Computed values

DFT-LDA gives Ni31Si12 (P321) an a of 6.528 angstrom and a cell parameter along the c axis of 12.002 angstrom. In experiments on it, a = 6.671 Å (trigonal P321, diffraction).

RPBE gives NaFeO2 (Pna21) an a of 5.811 angstrom, a unit cell dimension b of 7.181 angstrom and a cell parameter along the c axis of 5.539 angstrom. When it is measured, a = 5.672, b = 7.136, c = 5.377 Å (diffraction, on the paper's own axes).

B3LYP gives Ta4Ba5O15 (P-3m1) an a of 5.853 angstrom and a cell parameter along the c axis of 12.004 angstrom. Experiment gives it a = 5.79, c = 11.802 Å (powder XRD).

PBE+D3 predicts that W2BiEuO9 (Pnma) has an a of 32.651 angstrom, a unit cell dimension b of 5.692 angstrom and a cell parameter along the c axis of 3.983 angstrom. Experiment gives it a = 32.295, b = 5.652, c = 3.985 Å (293 K, diffraction, on the paper's own axes).

vdW-DF2 predicts that cubic hafnium(IV) nitride has an a of 6.903 angstrom. Measurements on it find a = 6.701 Å (powder X-ray diffraction).

r²SCANh predicts that alpha-cesium lead chloride has an a of 5.673 angstrom. As measured, it has a = 5.605 Å (cubic).

rev-vdW-DF2 gives bismuth silicon oxide (Bi12SiO20) (I23) an a of 10.146 angstrom. Experiment gives it a = 10.103 Å (single crystal).

r²SCAN+D3 predicts that trirutile cobalt antimonate has an a of 4.648 angstrom and a cell parameter along the c axis of 9.311 angstrom. As measured, it has a = 4.64, c = 9.25 Å (trirutile).

r2SCAN meta-GGA predicts that CdNa2Ge2S6 (Cc) has an a of 7.328 angstrom, a unit cell dimension b of 12.686 angstrom and a cell parameter along the c axis of 11.653 angstrom.

r²SCANh predicts that Co3YB2 (P6/mmm) has an a of 5.054 angstrom and a cell parameter along the c axis of 2.934 angstrom. In experiments on it, a = 5.033, c = 3.037 Å (polycrystal, powder XRD).

rVV10 gives α-SnS (Pnma) an a of 11.468 angstrom, a unit cell dimension b of 4.060 angstrom and a cell parameter along the c axis of 4.448 angstrom. Measurements on it find a = 11.201, b = 3.988, c = 4.332 Å (powder XRD, on the paper's own axes).

r²SCAN0 gives FeB-type titanium monosilicide (Pnma) an a of 6.438 angstrom, a unit cell dimension b of 3.614 angstrom and a cell parameter along the c axis of 4.957 angstrom. When TiSi (Pnma) is measured, a = 6.55, b = 3.64, c = 4.99 Å (published cell of synthetic TiSi, on the paper's own axes).

r²SCAN+D3 predicts that Dy4GaSbS9 (Aea2) has an a of 13.419 angstrom, a unit cell dimension b of 13.753 angstrom and a cell parameter along the c axis of 13.973 angstrom. In experiments on Dy4GaSbS9 (Aea2), a = 13.476, b = 13.81, c = 14.011 Å (293 K, diffraction, on the paper's own axes).

HSE06 hybrid DFT predicts that Y2C electride (R-3m) has an a of 3.611 angstrom and a cell parameter along the c axis of 18.378 angstrom. In the lab, it shows a = 3.617, c = 17.96 Å (anti-CdCl2 type).

PBE+U predicts that cerium vanadate (CeVO4) (I41/amd) has an a of 7.367 angstrom and a cell parameter along the c axis of 6.480 angstrom. Experiment gives CeVO4 (I41/amd) a = 7.398, c = 6.498 Å.

optB86b-vdW gives B2 AuSc an a of 3.373 angstrom. Experimentally, AuSc (Pm-3m) has a = 3.369 Å (experimental lattice constant quoted from earlier work).

AM05 gives inverse spinel magnesium ferrite (Imma) an a of 5.824 angstrom, a unit cell dimension b of 5.957 angstrom and a cell parameter along the c axis of 8.209 angstrom.

r2SCAN meta-GGA predicts that palladium hydride (PdH) (Fm-3m) has an a of 4.101 angstrom. Measurements on PdH (Fm-3m) find a = 4.02 Å (diffraction).

revTPSS gives full-Heusler MnRu2Si an a of 5.853 angstrom. Experiment gives it a = 5.887 Å (L21, 298 K).

AM05 predicts that LuPd3 (Pm-3m) has an a of 4.018 angstrom. When it is measured, a = 4.029 Å (diffraction).

r2SCAN meta-GGA gives yellow-phase cesium lead iodide an a of 10.675 angstrom, a unit cell dimension b of 4.851 angstrom and a cell parameter along the c axis of 18.028 angstrom. When it is measured, a = 10.45, b = 4.796, c = 17.76 Å (single crystal, 295 K, single-crystal X-ray diffraction, on the paper's own axes).

HSE06 hybrid DFT gives Pb2NbO2(SeO3)2Cl (P21) an a of 8.871 angstrom, a unit cell dimension b of 5.447 angstrom, a cell parameter along the c axis of 10.885 angstrom and a β of 113.14 °.

PBE0 gives B33 PtHf (Cmcm) an a of 3.333 angstrom, a unit cell dimension b of 10.379 angstrom and a cell parameter along the c axis of 4.312 angstrom.

GGA-PBE gives DyAs (Fm-3m) an a of 5.816 angstrom. As measured, DyAs (Fm-3m) has a = 5.79 Å (NaCl type, 298 K).

PBE+U gives cubic perovskite rubidium cobalt fluoride an a of 4.196 angstrom. Measurements on it find a = 4.116 Å (perovskite).

rVV10 gives GaMnFe2 (Fm-3m) an a of 5.713 angstrom.

GGA-PBE gives cesium antimony bromide (Cs3Sb2Br9) (P-3m1) an a of 8.149 angstrom and a cell parameter along the c axis of 9.958 angstrom. Experimentally, it has a = 7.902, c = 9.712 Å (layered vacancy-ordered perovskite, 300 K, powder XRD).

AM05 gives potassium iodide (KI) (Fm-3m) an a of 7.148 angstrom. Experiment gives KI (Fm-3m) a = 7.06 Å.

r²SCAN+D4 gives delafossite silver indium oxide (R-3m) an a of 3.271 angstrom and a cell parameter along the c axis of 18.923 angstrom. Experimentally, AgInO2 (R-3m) has a = 3.276, c = 18.875 Å (3-layer polytype, powder X-ray diffraction).

GGA-PBEsol predicts that AsI3 (R-3) (remark: it relaxed far from the starting structure) has an a of 7.082 angstrom and a cell parameter along the c axis of 20.211 angstrom. Experiment gives it a = 7.18 Å (hR8).

revTPSS predicts that spinel cobalt chromite has an a of 8.323 angstrom. Experiment gives it a = 8.32 Å (spinel).

r²SCAN0 predicts that ytterbium telluride (YbTe) (Fm-3m) has an a of 6.383 angstrom. Experiment gives it a = 6.357 Å.